Compound, Symmetry, System, experimental value, Method, Remark, Result
ScSbS3, -, sheet, -, DFT-HSE06, -, calculated band gap 1.88 eV
ordered InSe0.75S0.25, P3m1, -, -, PBE+D3(BJ), -, calculated band gap 0.39 eV
sinoite (Si2N2O), -, -, volume = 11.82 Å³/atom (diffraction), DFT (LDA), -, volume 11.8 Å³/atom
Cu2O, Pn-3m, -, volume = 12.97 Å³/atom (diffraction), vdW-DF-cx, -, volume 12.9 Å³/atom
ordered Ta0.75Nb0.25Ir2, P3m1, -, -, LAK, doubtful: it includes the strain energy of another functional's geometry, formation energy -0.35 eV/atom
hcp Os, -, -, volume = 13.98 Å³/atom (diffraction), revTPSS, -, volume 13.9 Å³/atom
ordered W0.25Mo0.75S2, Pmm2, +1% biaxial strain in the (010) plane, -, optB86b-vdW, -, calculated band gap 0.76 eV
Cu, I4/mmm, -, -, DFT-r2SCAN, doubtful: the cell is unstable against strain in DFT, elastic constant C11 152.7 GPa; elastic constant C12 171.1 GPa; elastic constant C13 160.3 GPa; elastic constant C33 170.3 GPa; elastic constant C44 105.7 GPa
In2Ga5As2Sb5, Cm, -0.5% biaxial strain in the (100) plane, -, DFT-PBEsol, -, longest distance from Ga to its first shell of neighbours 2.658 Å; strain normal to the (100) plane 0.336 %
HfSn3O8, Pm, -0.8% uniaxial strain along [100], -, DFT-PBE, -, longest distance from O to its first shell of neighbours 2.158 Å; mean transverse strain 0.025 %
Sn3S5Se, P3m1, -, -, PET-OMat-S+D3(BJ) (machine-learned potential), -, bulk modulus 37 GPa
BaHfGe2Cl, Cc, +2.4% uniaxial strain along [100], -, PET-MAD-S 1.6 (machine-learned potential), -, "energy relative to the unstrained cell 2.461 meV/atom; uniaxial stress, positive in tension 1.301 GPa"